- cubic KCdF3 (space group Pm-3m): PET-MAD-S 1.6 (machine-learned potential) volume per atom 16.8 A^3/atom; vs experiment: KCdF3 (Pnma): volume 16.13 Å³/atom (diffraction)
- Cu$_{3}$AgP$_{4}$Se$_{4}$ (space group Pm, monoclinic): DFT (r2SCAN) volume per atom 20.2 A^3/atom
- CaAuBiSe$_{3}$ (space group P2$_{1}$/m, monoclinic): DFT (PBEsol) volume per atom 24.6 A^3/atom
- Cd$_{4}$ZnSSe$_{4}$ (space group R3m, rhombohedral): hybrid DFT (HSE06) volume per atom 27.1 A^3/atom
- Ti$_{3}$MoSi$_{4}$ (space group Pmmm, orthorhombic): MACE-MPA-0 (machine-learned potential) volume per atom 14.5 A^3/atom
- CoS$_{2}$Cl$_{2}$ (space group C2/m, monoclinic): DFT (r2SCAN) volume per atom 20.9 A^3/atom
- SrMnTeO$_{6}$ (space group P312, trigonal): DFT (PBEsol) volume per atom 13.4 A^3/atom
- WInO$_{4}$ (space group P2$_{1}$/c, monoclinic): r2SCAN+rVV10 volume per atom 12.0 A^3/atom
- Nb$_{3}$HfV$_{2}$GeSi$_{2}$ (space group Amm2, orthorhombic): DFT (r2SCAN) volume per atom 16.0 A^3/atom
- UCs$_{2}$I$_{6}$ (space group #164): DFT (PBEsol) volume per atom 44.6 A^3/atom
- Cd$_{4}$Au$_{4}$In$_{3}$Sn (space group P$\bar{4}$3m, cubic): PET-OMat-S (machine-learned potential) volume per atom 24.2 A^3/atom
- FePd$_{3}$Cu (space group Cmcm, orthorhombic): EAM (force field) volume per atom 13.7 A^3/atom